First-principles data

r2SCANh run on MoNaRbO4 in Cc finished: theoretical minimum direct band gap = 6.17 eV, volumetric mass density = 3.12 g/cm^3, formation energy with respect to competing phases = 50 meV/atom
r2SCAN+U run on Mn3CoLi4O8 in C2/m finished: V/N = 9.1 A^3/atom
DFT-PBE run on CrF2 in C2/m finished: volumetric mass density = 3.01 g/cm^3, cohesive energy (E_coh) = 4.30 eV per atom; vs observed: CrF2 (P21/c): density = 3.79 g/cm³ (298 K), cohesive energy = 4.75 eV per atom (heats of formation)
r2SCAN+rVV10 run on K5I4 in C2/m finished: V/N = 47.7 A^3/atom
r2SCAN+rVV10 run on Tl2P2S6 in Immm finished: enthalpy of formation = -0.42 eV per atom
r2SCAN+U run on LaCe2I2Br5 in I4/mmm finished: volumetric mass density = 5.29 g/cm^3, formation energy with respect to competing phases = 25 meV/atom, electronic DOS g(E_F) = 0.70 per eV per atom
r2SCAN+rVV10 run on BPS4 in I222 finished: volumetric mass density = 2.17 g/cm^3, cohesive energy (E_coh) = 4.05 eV per atom; vs observed: density = 1.98 g/cm³ (α, orthorhombic, experimental, not X-ray)
a study of an altermagnet's splitting in HSE06 (with r2SCAN's k-mesh correction) run on NaPrFe2O5 in P212121 (remark: from a coarse k-mesh) finished: average altermagnetic spin splitting (HSE06) = 0.014 eV
DFT-r2SCAN run on RuMnSr2O6 in P4/mcc finished: theoretical bandgap energy = 0.00 eV
DFT-r2SCAN run on MnV2 in I4/mmm (remark: the magnetic order is undecided) finished: largest atomic magnetic moment = 1.15 Bohr magnetons, magnetization = 0.00 T, Fermi-level spin polarization magnitude = 0.0 %, min(E_non-FM) − E_FM = -2 meV per magnetic atom
r2SCAN+rVV10 run on Cd3Mg3Se2S4 in P-4m2 finished: magnetic moment = 0.00 Bohr magnetons per atom
DFT-r2SCAN run on β-Ge3N4 in P63/m finished: enthalpy of formation = -0.16 eV per atom; vs observed: Ge3N4 (phase not stated): formation enthalpy = -65.3 kJ/mol (298 K)
DFT-HSE06 run on AuKI3 in I4/mmm finished: theoretical bandgap energy = 0.60 eV
DFT-r2SCAN run on Be4NbTi in F-43m finished: enthalpy of formation = -0.21 eV per atom
DFT-PBE run on Nb2Ta2YN5 in R-3m finished: theoretical bandgap energy = 0.00 eV
PBEsol, harmonic run on LuOBr in P4/nmm finished: lowest non-acoustic phonon frequency at Γ using the PBEsol functional (negative values denote imaginary modes) = 60 cm-1, highest zone-centre vibrational frequency in PBEsol neglecting LO–TO splitting = 574 cm-1, lowest cell-doubling zone-boundary phonon frequency from PBEsol (imaginary frequencies given as negative) = 13 cm-1, PBEsol frequency of the most unstable phonon mode (negative, or 0 if no mode is unstable) = 0 cm-1, highest phonon frequency calculated with PBEsol = 638 cm-1, centroid of the PBEsol phonon density of states = 232 cm-1
r2SCAN+U run on WFeSr2O6 in I4 finished: enthalpy of formation = -2.63 eV per atom
DFT-r2SCAN run on hexagonal Na3P in P63/mmc finished: V/N = 23.1 A^3/atom; vs observed: volume = 23.32 Å³/atom (165 K, diffraction)
DFT-PBEsol run on KPt3PbS2 in R-3m finished: magnetic moment = 0.00 Bohr magnetons per atom
DFT-r2SCAN run on Pd2NiCuTe2 in P-4m2 finished: V/N = 17.3 A^3/atom
DFT-r2SCAN run on Zn7Mo in Fm-3m, spin polarization neglected finished: enthalpy of formation = -0.02 eV per atom
DFT-PBE run on Li3N in P6/mmm finished: volumetric mass density = 1.31 g/cm^3, formation energy with respect to competing phases = -331 meV/atom, cohesive energy (E_coh) = 2.90 eV per atom; vs observed: density = 1.27 g/cm³
DFT-r2SCAN run on Ba2CO6Te in Pm finished: magnetic moment = 0.00 Bohr magnetons per atom
DFT-r2SCAN run on MoOsSi in Pnma finished: V/N = 14.2 A^3/atom
DFT-r2SCAN run on RuEuSi in P4/nmm finished: incompressibility = 67 GPa
DFT-r2SCAN run on V2BiNaO6 in P4mm finished: volumetric mass density = 6.29 g/cm^3, cohesive energy (E_coh) = 5.18 eV per atom, electronic DOS g(E_F) = 0.12 per eV per atom
r2SCAN+rVV10 run on Rb3Na3Gd2Br12 in P1 finished: V/N = 32.8 A^3/atom
DFT-PBE run on Gd2NaF7 in C2/m finished: largest atomic magnetic moment = 6.81 Bohr magnetons, magnetization = 0.00 T, min(E_non-FM) − E_FM = -1 meV per magnetic atom
DFT-HSE06 run on LiAsO2 in C2/c finished: theoretical bandgap energy = 5.13 eV
DFT-r2SCAN run on Pd3K2S4 in Fmmm finished: V/N = 23.6 A^3/atom
DFT-r2SCAN run on ReF4 in I4/m finished: V/N = 13.6 A^3/atom
r2SCAN+rVV10 run on Mn2OSe in P-4m2 finished: largest altermagnetic band splitting = 0.88 eV, average altermagnetic (AM) splitting of opposite-spin bands = 0.258 eV, energy by which the lowest altermagnetic ordering is favored over its best non-AM competitor = 22.6 meV per magnetic atom